DFT results

HSE06 on r2SCAN geometries gives an In atom (bonded to 6 O; 3.00 Å from the defect) at interstitial H (charge +1; as a hydroxyl; nearest metals In at 2.5 Å, In at 2.6 Å, In at 2.7 Å, In at 2.9 Å and In at 3.0 Å) in amorphous ternary oxide containing indium and zinc in a mole ratio of 5 to 1 (remark: such values missed their lab check, which had only other elements; a learned potential made the glass) a quadrupole coupling constant C_Q of ¹¹⁵In of 175 MHz. PBEsol on r2SCAN geometries gives the point defect Agᵢ in trigonal ditantalum carbide (No. 164) (remark: not checked against measurements; a lower, disordered structure isn't counted) a solution energy of Ag relative to bulk Ag of 7.99 eV. PBEsol (partly with r2SCAN force constants) + T-matrix and Boltzmann transport gives the point defect Mgᵢ in aluminium nitride (q = +2, defect density 1×10²⁰ cm⁻³, without phonon-carrier scattering, orientational average) (remark: the same calculation in r2SCAN missed its lab check on dopants that give free carriers; the defect's scattering is probably a little low) a 200 K lattice thermal conductivity of 262 W/(m K), a 400 K lattice thermal conductivity of 122 W/(m K) and a 600 K lattice thermal conductivity of 83.4 W/(m K). DFT (PBEsol) gives rs-Al₀.₇₅Sc₀.₂₅N with 18.8% Ge and 6.25% charge-compensating vacancies on the cation sites (zero stress, one Al₂₄Sc₁₂Ge₉N₄₈ special quasirandom structure (SQS)) (remark: the same calculation in r2SCAN+rVV10 missed its lab check) an energy relative to the wurtzite-type (B4) structure of 126.3 meV per formula unit. HSE06 on r2SCAN geometries gives an H atom (of a hydroxyl; nearest O at 0.970 and 2.11 Å; its O has Zn at 2.04 Å (which has 5 O), In at 2.23 Å (6 O), In at 2.38 Å (7 O)) at interstitial H (charge +1; as a hydroxyl; nearest metals In at 2.5 Å, In at 2.7 Å, In at 2.7 Å, In at 2.7 Å and Zn at 2.7 Å) in amorphous In-Ga-Zn-O (In:Ga:Zn = 2:2:1) (remark: such values missed their lab check, which had only other elements; a learned potential made the glass; includes a lasting rearrangement of the glass) a ²H quadrupole coupling constant C_Q of 0.280 MHz and an asymmetry parameter of the nuclear quadrupole interaction of 0.05. HSE06-D3(BJ)//r2SCAN+rVV10 predicts that the ligand transfer F* + TiCl4 → Cl* + TiFCl3, which hands Cl to a top Al atom (originally bonded to 2 O and 2 F) on amorphous-phase Al₂O₃, θ(F) = 7.2 nm⁻² (1.11 nm^2 surface supercell) (remark: r2SCAN+rVV10 missed its lab check on barriers; a higher saddle may lie on the way; a lower path may exist; much of the barrier may be the way back from a partly reacted state; one patch of a glass that a learned potential made; the surface is metastable, as it has a lower form) has an activation barrier relative to the adsorbed state of 0.65 eV, an energy of the transition state relative to the isolated reactants of -0.26 eV, a backward barrier from the adsorbed product state of 0.77 eV and a max_(i<j) (Ej − Ei) along the reaction path, including desorption of 1.01 eV. r2SCAN meta-GGA predicts that non-crystalline In-Sn oxide with In and Sn in a 9:1 molar ratio (remark: a learned potential made the glass; not checked against measurements) has a P(CN = 3) for O of 34 %, a P(CN = 4) for O of 66 % and a P(CN = 5) for O of 1 %. HSE06 hybrid DFT predicts that the point defect Hfᵢ in elemental silicon (energetically preferred configuration in each charge state) (remark: the spin is unsure) has a hydrostatic strain-induced shift in formation energy for charge state q = +2 at ΔV/V = -1.5%, with EF at the valence band maximum of 154 meV, a hydrostatic strain-induced shift in formation energy for charge state q = +2 at ΔV/V = +1.5%, with EF at the valence band maximum of -147 meV, a ΔEf at -2% biaxial strain in the (001) plane, lowest-energy defect orientation, q = +2, EF = E_VBM of 422 meV, a ΔEf at +2% biaxial strain in the (001) plane, lowest-energy defect orientation, q = +2, EF = E_VBM of 72 meV, a ΔE_form (-1% strain, uniaxial stress ∥ [110], q = +2, EF at VBM, most stable orientation) of 199 meV and a ΔE_form (+1% strain, uniaxial stress ∥ [110], q = +2, EF at VBM, most stable orientation) of 10 meV. transition-state theory on optB88-vdW//r2SCAN+rVV10 gives the reaction Ru(chd)(CO)3 → Ru(chd)(CO)2* + CO* (Ru(chd)(CO)3 = tricarbonyl(1,3-cyclohexadiene)ruthenium) on clean (111) facet of Pt (10 Pa gas pressure, 1.07 nm² cell) (remark: r2SCAN+rVV10 missed its lab check on sticking probabilities; a lower path may exist; its electronic state is in doubt; the adsorbed molecule has a nearly broken bond) a log10 of the net rate per site in s⁻¹ at 150 °C, ignoring competing reactions of 4.2, a log10 of the net rate per site in s⁻¹ at 250 °C, ignoring competing reactions of 4.2, a log10 of the net rate per site in s⁻¹ at 350 °C, ignoring competing reactions of 4.1 and a log10 of the net rate per site in s⁻¹ at 450 °C, ignoring competing reactions of 4.1. scalar-relativistic CCSD(T) gives an isolated pair of neutral B and Co atoms (lowest electronic state found, relative to the separate atoms) (remark: not checked against measurements) a potential energy of interaction with the atoms 1.4 Å apart of -1.200 eV. r2SCAN meta-GGA gives Ta/N co-substituted tetragonal HfO₂ of space group P42/nmc, with Ta on 3.12% of cation sites and N on 1.56% of anion sites (zero stress, one Hf₃₁TaO₆₃N special quasirandom structure (SQS)) (remark: not checked against measurements; the tetragonal cell is distorted, and is tetragonal only on average; the cell is held, and may deform if free) an average high-frequency dielectric constant ε∞ of 4.72. LC-ωPBE-D3(BJ)/SMD//B3LYP-D4 predicts that the aqueous cleavage of the Si-N bond of Si(OH)3-NH2 (a cluster model of silicon nitride) by H3PO4 with H3O⁺ (3 further explicit waters, etchant at 1 mol/L, its parts already together, associative path) (remark: this method missed its lab check; the change with temperature is unreliable; ωB97M-V's Si-N barriers are far below those from measured etch rates) has a log₁₀(k_TST/s⁻¹) per bond (80 °C, [preassociated etchant] = 1 M) of 8.7 and a log₁₀(k_TST/s⁻¹) per bond (160 °C, [preassociated etchant] = 1 M) of 9.7. RPBE//rev-vdW-DF2 gives an adlayer of NbCp on Si-terminated NbSi2(10-12) (cell cross-section 2.05 nm^2) (remark: not checked against measurements) an integral formation energy per adsorbate at 0.5 nm⁻², Nb(s)/CH₄(g)/H₂(g) references of 4.36 eV, an integral formation energy per adsorbate at 1.0 nm⁻², Nb(s)/CH₄(g)/H₂(g) references of 4.38 eV, an integral formation energy per adsorbate at 1.5 nm⁻², Nb(s)/CH₄(g)/H₂(g) references of 4.63 eV and an integral formation energy per adsorbate at 3.9 nm⁻², Nb(s)/CH₄(g)/H₂(g) references of 5.74 eV. DFT (PBEsol) gives orthorhombic Rh₂Si (No. 62) an a of 5.3588 Å, a lattice constant b of 3.9233 Å and a unit-cell edge length c of 7.3951 Å. Measurements on Rh2Si (Pnma) find a = 5.41, b = 3.93, c = 7.38 Å (X-ray diffraction, on the paper's own axes). HSE06 on r2SCAN geometries predicts that the I2 stacking fault on (0001) in a random wurtzite Al0.75Sc0.25N alloy (unsegregated) (remark: the same calculation in r2SCAN missed its lab check) has a fault energy per unit area of 439 mJ/m². RPBE//r2SCAN+rVV10 predicts that the reaction Cl(g) + H* → HCl(g) (abstraction by a radical) at a surface Si atom that is rebonded to a step on H-covered Si(001)-2×1 with rebonded SB steps (4.73 nm² cell) (remark: not checked against measurements; the path is probably at a poor site) has an energy change on going from the separated reactants to the separated products of -1.13 eV, a reaction energy excluding product desorption (separated reactants to adsorbed products) of -1.16 eV and a desorption energy E_des (gaseous product) of 0.02 eV. r2SCAN+rVV10 predicts that tetragonal (P42/nmc) HfO2 with N on 1.56% of the anion sites and F on 1.56% of the anion sites (σ = 0, Hf₃₂O₆₂NF supercell) (remark: not checked against measurements) has an average high-frequency dielectric constant ε∞ of 4.78. ωB97M-V//r2SCAN+rVV10 gives the reaction O-Hf(C5H5)(OH)2* + H2O → O-Hf(OH)3* + CpH (co-reactant's ligand exchange; following O-H* + HfCp(NMe2)3 → O-Hf(C5H5)(NMe2)2* + HNMe2 and then O-Hf(C5H5)(NMe2)2* + H2O → O-Hf(C5H5)(NMe2)(OH)* + HNMe2 and then O-Hf(C5H5)(NMe2)(OH)* + H2O → O-Hf(C5H5)(OH)2* + HNMe2; the grafted Hf is bonded to one O of the surface) on α-cristobalite SiO2(101) with 4.9 single silanols per nm² (1.63 nm² cell) (remark: r2SCAN+rVV10 missed its lab check on barriers; a higher saddle may lie on the way) an activation barrier relative to the adsorbed state of 1.43 eV, an apparent activation energy (TS relative to the separated reactants) of 0.75 eV and a backward barrier from the adsorbed products of 0.82 eV. r2SCAN+rVV10//rev-vdW-DF2 gives the splitting of cyclo[CCCHCHCHCH] into cyclo[CCCCHCHCH] and atomic hydrogen on silicon-terminated tetragonal WSi₂(112) (all species adsorbed) (remark: the same calculation in rev-vdW-DF2 missed its lab check; a much lower path may exist) an activation energy from the adsorbed reactant of 1.46 eV. r2SCAN + harmonic transition-state theory predicts that a single N atom inserted into amorphous Ta₄N₅ (averaged over the simulated samples, no tunneling contribution) (remark: not checked against measurements; the glass itself settled at a site, which makes this unsure; a most stable site has a host atom moved to another place, and a lower one may have been missed; an unconverged hop may be higher; exchange with the host's own atoms wasn't searched, and may be easier; for H in metallic glasses such barriers are mostly above the measured ones; a learned potential made the glass; may be off by several orders of magnitude) has a log₁₀ D (D in m²/s) at 25 °C of -70.9, a log₁₀ D (D in m²/s) at 100 °C of -58.0 and a log₁₀ D (D in m²/s) at 400 °C of -35.0. r2SCAN+rVV10 predicts that anatase TiO₂ co-doped with 2 In substituting for Ti and 2 interstitial Li per 8 formula units (most favorable arrangement found, P1 symmetry, no external stress, a ≤ b in the ideal anatase frame) (remark: this method missed its lab check) has a frequency of the soft mode polarized along a of 232 cm^-1, an ω_soft (E ∥ b) of 242 cm^-1, a soft-mode frequency along the c axis of 351 cm^-1, a relative weight of the soft mode in the phonon part of the permittivity (E ∥ a) of 0.32, a ratio of the soft-mode dielectric strength to the ionic permittivity along b of 0.13 and a fractional soft-mode contribution to ε_ion along c of 0.10. DFT (PBEsol) predicts that Cl at the coincidence interface of Cu(111) with Al-terminated α-Al2O3(0001) (one solute atom per 0.72 nm², matched at 13:4 surface cells, rotated by 13.9°, Al2O3 strained by -4.2% and -4.2%) (remark: the same calculation in r2SCAN missed its lab check; an idealized interface, with no sites tried inside the Al2O3; the cell's two interfaces act on each other across the thin layer; the fracture surfaces are metastable) has a Rice-Wang ΔW_sep per solute, solute retained on the cleaved Cu surface (< 0 embrittling) of -3.70 eV. PBEsol on r2SCAN geometries predicts that amorphous Zn₂SiO₄ with one added K atom (q = +1 e, Fermi level in mid-gap, arithmetic mean over the global-minimum sites of the cells) (remark: not checked against measurements; a learned potential made the glass) has a solution energy referenced to bulk K of -2.56 eV and a solution energy relative to a free K atom of -3.48 eV. LAK + Boltzmann transport with a constant relaxation time predicts that Sc3P (Pnma) (r2SCAN structure, axes c < a < b) (remark: the same calculation in r2SCAN missed its lab check on Hall coefficients for a constant mean free path; the mean Hall coefficient's sign depends on the scattering that is assumed) has an ordinary Hall coefficient for B ∥ a and ωcτ ≪ 1 at 295 K (RH < 0 for electrons) of 10.3 ×10⁻¹⁰ m³/C, a low-field Hall coefficient R0 for H ∥ b at T = 295 K of -7.36 ×10⁻¹⁰ m³/C, a RH (ordinary, B → 0, B ∥ c, T = 295 K, negative if electron-like) of 34.7 ×10⁻¹⁰ m³/C and an orientationally averaged weak-field ordinary Hall coefficient at 295 K of 12.6 ×10⁻¹⁰ m³/C. HSE06 + Boltzmann transport with a constant relaxation time predicts that Heusler PbPd₂Y (No. 225) (r2SCAN lattice parameters and atomic positions) (remark: the same calculation in r2SCAN missed its lab check on Hall coefficients for a constant mean free path; the lattice has imaginary phonons at 295 K in one or more functionals) has a weak-field ordinary Hall coefficient at 295 K of 2.74 ×10⁻¹⁰ m³/C. ωB97X-D3(BJ) predicts that gaseous MoOFCl (name: chlorofluorooxomolybdenum) has a harmonic vibrational frequency of mode 1 of 6 (ascending order) of 135 cm^-1, a harmonic vibrational frequency of mode 2 of 6 (ascending order) of 137 cm^-1, a harmonic vibrational frequency of mode 3 of 6 (ascending order) of 213 cm^-1, a harmonic vibrational frequency of mode 4 of 6 (ascending order) of 424 cm^-1, a harmonic vibrational frequency of mode 5 of 6 (ascending order) of 666 cm^-1 and a harmonic vibrational frequency of mode 6 of 6 (ascending order) of 1108 cm^-1. r2SCAN meta-GGA predicts that a Ga atom (bonded to 4 O; 3.41 Å from the defect) at an O vacancy holding two H (charge 0; as two H on metals; the missing O was bonded to 2 In and 2 Zn; nearest metals In at 1.9 Å, In at 2.2 Å, Zn at 2.3 Å, Zn at 2.3 Å and Ga at 3.4 Å) in low-density a-InGaZnO₄ (ρ = 5.24 g/cm³) (remark: such values missed their lab check; a learned potential made the glass) has a ⁷¹Ga quadrupole coupling C_Q (eQV_zz/h) of 23.8 MHz and an asymmetry parameter of the nuclear quadrupole interaction of 0.07. LC-ωPBE-D3(BJ)/SMD//B3LYP-D4 gives Si–O bond cleavage in Si(OH)₂F-OSi(OH)₃ (SiO₂ cluster model) by HF with acetic acid in aqueous solution (1 M pre-complexed etchant, +3 explicit H2O, associative route) (remark: this method missed its lab check) a reactant-complex free energy at 25 °C, referenced to the free reactants of 11.3 kJ/mol, an activation free energy from the separated reactants to the first transition state (Si–F bond formation) at 25 °C of 30.6 kJ/mol, a relative Gibbs energy of intermediate 1 (adduct, 25 °C, separated reactants = 0) of 15.8 kJ/mol, a Gibbs free energy of TS2 (2 H transfers) relative to the separated reactants at 25 °C of 36.3 kJ/mol, a Gibbs free energy of the second intermediate (adduct) relative to the separated reactants at 25 °C of 34.1 kJ/mol and a ΔG(separated reactants → Si-O cleavage TS3) at 25 °C of 41.4 kJ/mol. ωB97M-V//ωB97X-D3(BJ) gives the gas-phase electron-impact dissociative ionization SiCl₂(NH₂) + e⁻ → NH₂⁺ + SiCl₂ + 2e⁻ (remark: not checked against measurements) a reaction threshold energy from thermochemistry at 0 K of 13.72 eV. harmonic transition-state theory on r2SCAN+rVV10//rev-vdW-DF2 gives the loss of one H atom from adsorbed CH₂CHO to the W(110) surface, leaving CHCHO* and H* (remark: the same calculation in rev-vdW-DF2 missed its lab check on barriers) a log10 of the rate constant of the forward reaction in s⁻¹ at 200 °C of 9.6, a log10 of the rate constant of the forward reaction in s⁻¹ at 300 °C of 10.2, a log10 of the rate constant of the forward reaction in s⁻¹ at 400 °C of 10.6 and a 300 °C reverse rate constant per site at unit coverages, log10(k/s⁻¹) of 3.0. HSE06 on r2SCAN geometries predicts that heavily doped SiGe (F-43m) with 3.7% substitution of Si by In ([In] = 8.7×10²⁰ cm⁻³) (ordered alloy phase, periodic dopants in the neutral charge state, undoped r2SCAN lattice vectors, spin-orbit effects omitted) (remark: not checked against measurements; the Fermi level is uncertain) has a penetration of the Fermi level into the valence band of 0.331 eV and a depth of the Fermi level below the CBM of 1.193 eV. r2SCAN with spin–orbit coupling + Boltzmann transport with a constant mean free path gives B33 HfNi (Cmcm) (r2SCAN structure, axes a < c < b) (remark: the same calculation in r2SCAN missed its lab check; a component's sign depends on the scattering that is assumed) an ordinary Hall coefficient for B ∥ a and ωcτ ≪ 1 at 295 K (RH < 0 for electrons) of -0.341 ×10⁻¹⁰ m³/C, a low-field Hall coefficient R0 for H ∥ b at T = 295 K of 0.879 ×10⁻¹⁰ m³/C, a RH (ordinary, B → 0, B ∥ c, T = 295 K, negative if electron-like) of -1.21 ×10⁻¹⁰ m³/C and an orientationally averaged weak-field ordinary Hall coefficient at 295 K of -0.223 ×10⁻¹⁰ m³/C.